DFT-LDA run on NiAl2 in Fm-3m, cubic finished: calculated band-gap energy = 0.00 eV
GGA-PBEsol run on CsBH2F2 in P-4m2, tetragonal, Pmm2 site ordering, fraction of unlike pairs = 0% finished: calculated band-gap energy = 5.61 eV
PBE0-1/3 run on BeCd3TeSe3 in R3m, rhombohedral finished: calculated band-gap energy = 3.02 eV
HSE run on Mg5Pd4Fe in P4/mmm finished: calculated band-gap energy = 0.00 eV
HSE run on Y4PtAl3 in Pmm2, orthorhombic, -4.5% biaxial strain parallel to (010) finished: calculated band-gap energy = 0.00 eV
HSE run on KAg2TlSe2 in P-3m1, trigonal finished: calculated band-gap energy = 0.88 eV
HSE run on PuMn2 in Fd-3m finished: calculated band-gap energy = 0.00 eV
DFT-LDA run on ordered AgInTe1.5Se0.5 in Pc, monoclinic (remark: doubtful: the gap is so narrow that the bands may be crossed or inverted) finished: calculated band-gap energy = 0.08 eV
GGA-PBEsol run on LaYO3 in R-3, R-3 order with 50% unlike pairs (remark: doubtful: a label or description may not fit the structure that was computed) finished: calculated band-gap energy = 3.73 eV
revM06 run on C6H9FO4 in P212121, orthorhombic, 6 GPa finished: calculated band-gap energy = 7.94 eV
r²SCANh run on C3H3IN2O3 in P21/m, monoclinic, 1.5 GPa finished: calculated band-gap energy = 3.44 eV
HSE06+D3(BJ) run on SnO in Pmn21, orthorhombic, sheared by +1.8% between the [001] and [010] axes finished: calculated band-gap energy = 2.06 eV; vs experiment: unstrained SnO (P4/nmm): band gap 0.7 eV
HSE run on cubic perovskite BaNbO3 in Pm-3m, -0.5% biaxial strain in the (111) plane finished: calculated band-gap energy = 0.00 eV
HSE12 run on NiCu6 in C2/m, monoclinic, +0.75% [010] uniaxial strain finished: calculated band-gap energy = 0.00 eV
B3PW91 run on Hf2SnSe6 in C2/m, monoclinic, sheared by +5.4% between the [010] and [100] axes finished: calculated band-gap energy = 1.20 eV
GGA-PBEsol run on Ba2PVN4 in P4mm, tetragonal finished: calculated band-gap energy = 0.00 eV
PBEsol+DMFT run on H4MnAs3NS6 in R3, rhombohedral, +1.5% biaxial strain parallel to (0001) finished: calculated band-gap energy = 2.59 eV; vs experiment: unstrained H4MnAs3NS6 (R3): band gap 2.08 eV (optical absorption edge)
HSE run on Cu2CdSiTe4 in C2 finished: calculated band-gap energy = 1.40 eV
WC run on ordered CdS0.75Se0.25 in P3m1, trigonal finished: calculated band-gap energy = 0.69 eV
HLE17 run on Sr2AlTaO6 in P4/mmm, tetragonal, initial structure: P4/mmm, variant 1 finished: calculated band-gap energy = 2.78 eV
r²SCAN run on Ag2CdSiSe2Te2 in Fmm2, orthorhombic finished: calculated band-gap energy = 0.41 eV
HSE run on Hf2Zn3Al3 in Pmmm, orthorhombic finished: calculated band-gap energy = 0.00 eV
HSE run on MoTaSnS6 in Cm, monoclinic finished: calculated band-gap energy = 0.00 eV
HSE run on MgTa2S4 in Imm2, orthorhombic finished: calculated band-gap energy = 0.53 eV
WC run on SrCoHgGa2 in P4/mmm finished: calculated band-gap energy = 0.00 eV
PBEsol+DMFT run on Cu3Ni3Cd2 in Pmmm, orthorhombic finished: calculated band-gap energy = 0.00 eV
GAM run on LuScCu2Si2 in P-6m2, hexagonal finished: calculated band-gap energy = 0.00 eV
PBE0 run on Cd3ZnS2Te2 in P3m1 finished: calculated band-gap energy = 1.69 eV
GW (G₀W₀@r²SCAN) run on C6F4S4 in P21/c finished: calculated band-gap energy = 2.98 eV
GGA-PBEsol run on TiAu2 in P6/mmm finished: calculated band-gap energy = 0.00 eV
HSE run on HfZr2Pd4As4 in Pm, +0.75% uniaxial strain along [001] finished: calculated band-gap energy = 0.00 eV
HSE run on BaSeCl in C2/m, monoclinic, using the BaSCl cell parameters finished: calculated band-gap energy = 2.72 eV